Simulation summary

## Al₃BN₄ [P3m1, #156]
DFT (PBE) results
lattice constant a: 3.011 Å
lattice constant c: 19.43 Å
density: 3.217 g/cm³
mean distance to the nearest neighbour: 1.770 Å

## CoNiCu [C2], -3% biaxial strain in the (010) plane
DFT (PBEsol) results
lattice constant a: 4.151 Å
lattice constant b: 7.639 Å
lattice constant c: 4.145 Å
density: 9.693 g/cm³
mean distance to the nearest neighbour: 2.397 Å
shortest distance from Co to its first shell of neighbours: 2.382 Å

## Zr2TiVC4 [Pmmm], +3% uniaxial strain along [100]
DFT (PBE) results
lattice constant a: 3.289 Å
lattice constant b: 4.458 Å
lattice constant c: 6.345 Å
density: 5.878 g/cm³
mean distance to the nearest neighbour: 2.229 Å
shortest distance from C to its first shell of neighbours: 2.229 Å

## RbFeMo₂O₈ (rubidium iron molybdate) [P3̄m1, #164], +3% [11̄00] uniaxial strain
DFT-LDA results
lattice constant a: 5.612 Å
lattice constant c: 7.009 Å
density: 4.096 g/cm³
mean distance to the nearest neighbour: 1.855 Å
shortest distance from O to its first shell of neighbours: 1.726 Å
longest distance from O to its first shell of neighbours: 1.858 Å
experimental value: unstrained RbFeMo2O8 (P-3m1): a = 5.69, c = 7.48 Å

## ZrAsBr, nanosheet
DFT-LDA results
lattice constant a: 3.736 Å
mean distance to the nearest neighbour: 2.655 Å
height between the outermost atoms: 3.222 Å
shortest distance from Zr to its first shell of neighbours: 2.568 Å
longest distance from Zr to its first shell of neighbours: 2.827 Å

## ordered Hf₀.₅Zr₀.₅S₂ [P3̄m1, #164], pressurized to 2 GPa
PBE+D3(BJ) results
lattice constant a: 3.584 Å
lattice constant c: 11.14 Å
density: 5.334 g/cm³
mean distance to the nearest neighbour: 2.534 Å
shortest distance from S to its first shell of neighbours: 2.528 Å
longest distance from S to its first shell of neighbours: 2.541 Å

## Sr4V3O10 [I4/mmm], +0.5% biaxial strain in the (001) plane
DFT (PBE) results
lattice constant a: 3.870 Å
lattice constant c: 28.09 Å
density: 5.237 g/cm³
mean distance to the nearest neighbour: 2.101 Å
shortest distance from O to its first shell of neighbours: 1.935 Å
longest distance from O to its first shell of neighbours: 1.970 Å

## CuCl₂ (cupric chloride), nanosheet
DFT (PBE) results
remark: doubtful
lattice constant a: 3.322 Å
lattice constant b: 7.563 Å

## delta-titanium dihydride [Fm3̄m, #225], pressurized to 4.5 GPa
DFT (PBE) results
lattice constant a: 4.378 Å
density: 3.948 g/cm³
mean distance to the nearest neighbour: 1.896 Å
shortest distance from Ti to its first shell of neighbours: 1.896 Å
longest distance from Ti to its first shell of neighbours: 1.896 Å
change in volume: -2.973 %
experimental value: TiH2 (fcc, Fm-3m) at ambient pressure: density = 3.752 g/cm³; TiH2 (γ, face-centred cubic, Fm-3m) at ambient pressure: a = 4.46 Å

## Ti2VMoSi4 [Pmm2]
DFT (PBE) results
remark: doubtful
lattice constant a: 3.012 Å
lattice constant b: 8.058 Å
lattice constant c: 4.763 Å

## hexagonal close-packed osmium, +1% (112̄0) biaxial strain
DFT (PBE) results
lattice constant a: 2.770 Å
lattice constant c: 4.391 Å
density: 21.82 g/cm³
mean distance to the nearest neighbour: 2.710 Å
shortest distance from Os to its first shell of neighbours: 2.710 Å
longest distance from Os to its first shell of neighbours: 2.770 Å
experimental value: unstrained Os (hcp, P63/mmc): a = 2.735, c = 4.319 Å (293 K), density = 22.6 g/cm³ (293 K)

## LiNaAsPN₄ [I4̄, #82], -1.5% [001] uniaxial strain
DFT (PBEsol) results
lattice constant a: 4.970 Å
lattice constant c: 7.036 Å
density: 3.666 g/cm³
mean distance to the nearest neighbour: 1.821 Å
shortest distance from N to its first shell of neighbours: 1.648 Å
longest distance from N to its first shell of neighbours: 1.810 Å